At the CHGNet 0.3.0 (machine-learned potential) level, NbVO₄ (niobium vanadium oxide) (space group I4̄m2) (at 5 GPa) shows a cell volume per atom of 12 Å³/atom.

At the LDA level, FeCoNi intermetallic (space group Imm2) shows a cell volume per atom of 10 Å³/atom.

According to PBE, LiZnF₃ (lithium zinc fluoride) (space group Cmcm) has a cell volume per atom of 11 Å³/atom.

At the SevenNet-0+D3(BJ) (machine-learned potential) level, Sc₆GaN₇ (scandium gallium nitride) (space group Immm) shows a cell volume per atom of 11 Å³/atom.

At the MACE-MPA-0 (machine-learned potential) level, Ru₂Co₂PtAl₅ intermetallic (space group P4mm) (uniaxial strain ∥ [001]: +2.4%) shows a cell volume per atom of 13 Å³/atom.

According to PBE, MgZn₂O₃ (magnesium zinc oxide) (space group C2) (56% unlike-species pairs, C2 ordering) has a cell volume per atom of 12 Å³/atom.

At the GFN1-xTB (tight binding) level, hexagonal-diamond Ge (space group P63/mmc) shows a cell volume per atom of 24 Å³/atom. Experiment gives Ge (Fd-3m) a volume of 22.64 Å³/atom (298 K, diffraction).

According to PET-OMat-S (machine-learned potential), geikielite (MgTiO₃) has a cell volume per atom of 11 Å³/atom. As measured, MgTiO3 (R-3) has a volume of 10.26 Å³/atom (diffraction).

At the MACE-MPA-0 (machine-learned potential) level, cubic CaZrO₃ (space group Pm3̄m) shows a cell volume per atom of 14 Å³/atom. As measured, it has a volume of 12.99 Å³/atom (diffraction).

According to EAM (force field), ZrCu (space group Pm-3m) (+1.5% biaxial strain in the (001) plane) has a cell volume per atom of 16 Å³/atom.

According to PBE, Zr2Mn3P3 (space group Ama2) has a cell volume per atom of 16 Å³/atom.

According to SevenNet-l3i5 (machine-learned potential), tetragonal BaTiO₃ (uniaxial strain ∥ [110]: -2.4%) has a cell volume per atom of 13 Å³/atom. Measurements on unstrained BaTiO3 (P4mm) find a volume of 12.86 Å³/atom (diffraction).

At the PBE level, LiAlS2 (space group R3m) shows a cell volume per atom of 20 Å³/atom.

According to PBEsol, Ti₄Co₅Ni intermetallic (space group P4/mmm) has a cell volume per atom of 12 Å³/atom.

According to PBE+D3(BJ), ScSbSe₂Te (space group R3m) (uniaxial strain ∥ [11̄00]: +2.25%) has a cell volume per atom of 26 Å³/atom.

At the EAM (force field) level, α-Co (space group P6₃/mmc) (uniaxial strain ∥ [0001]: -1%) shows a cell volume per atom of 11 Å³/atom. In experiments on unstrained Co (P63/mmc), the volume is 11.08 Å³/atom (diffraction).